Simulation summary

Task: estimate the LDA result for tetragonal chromium mononitride (space group I4/mmm) (uniaxial [001] strain of +2%).
Answer: largest spin moment on one atom 1.742 μB
Measurements on unstrained CrN (phase not stated) find an ordered moment of 2.4 μB (for Cr, 77 K).

Q: What does LDA give for rhombohedral cobalt(II) carbonate (space group R-3c)?
A: The largest spin moment on one atom is 2.367 μB.

Task: estimate the PBEsol result for orthorhombic vanadium tungsten oxide (VWO$_{5}$) (space group Pmn2$_{1}$) (ferromagnetic).
Answer: largest spin moment on one atom 0.664 μB

Q: What does HSE06 give for a 2D sheet of AgCrP$_{2}$Se$_{6}$?
A: The largest spin moment on one atom is 3.126 μB.

Q: What does HSEsol give for VHfZrNbO8 (space group I-4) (at 6 GPa)?
A: The largest spin moment on one atom is 1.848 μB.

Task: estimate the r2SCAN+rVV10 result for trigonal gadolinium ytterbium aluminum oxide (GdYbAl$_{2}$O$_{6}$) (space group P-3m1) (external pressure of 10 GPa) (remark: 4f moments left out).
Answer: largest spin moment on one atom 6.737 μB

Q: What does r2SCAN give for orthorhombic CrSO$_{3}$F (space group Pnma)?
A: The largest spin moment on one atom is 4.370 μB.

Q: What does PBE give for orthorhombic manganese aluminum oxide (Mn$_{2}$AlO$_{4}$) (space group Imma) (ε$_{biax}$ = +0.5% in the (001) plane) (remark: doubtful: differences from other cells or methods may come from unequal k-meshes, smearings or other settings)?
A: The largest spin moment on one atom is 3.570 μB.

Q: What does r2SCAN give for KCrS2 (space group R-3m) (-3.6% biaxial strain in the (0001) plane)?
A: The largest spin moment on one atom is 3.037 μB, the energy relative to the unstrained cell is 24.44 meV/atom and the mean in-plane stress, positive in tension is -5.522 GPa.
Experiment gives unstrained KCrS2 (R-3m) an ordered moment of 3.04 μB (for Cr, by neutron scattering).

Task: estimate the PBE result for orthorhombic yttrium nickel boride (Y$_{2}$NiB$_{10}$) (space group Pbam).
Answer: largest spin moment on one atom 0.000 μB

Task: estimate the r2SCAN result for monoclinic SbFeO$_{2}$F$_{2}$ (space group C2/c).
Answer: largest spin moment on one atom 4.190 μB

Task: estimate the PBE result for Na3MnIn2 (space group Fd-3m).
Answer: largest spin moment on one atom 3.700 μB

Task: estimate the PBE+U result for triclinic titanium chromium manganese oxide (Ti$_{2}$CrMnO$_{6}$) (space group P1).
Answer: largest spin moment on one atom 4.570 μB

Q: What does PBE give for Ba3V3Tl2 (space group P63/mmc)?
A: The largest spin moment on one atom is 0.000 μB.

Task: estimate the PBE+U result for NaVCr3O8 (space group Cm).
Answer: largest spin moment on one atom 2.890 μB

Q: What does PBE+U give for orthorhombic europium strontium gadolinium oxide (EuSrGd$_{4}$O$_{8}$) (space group Pmc2$_{1}$)?
A: The largest spin moment on one atom is 6.840 μB.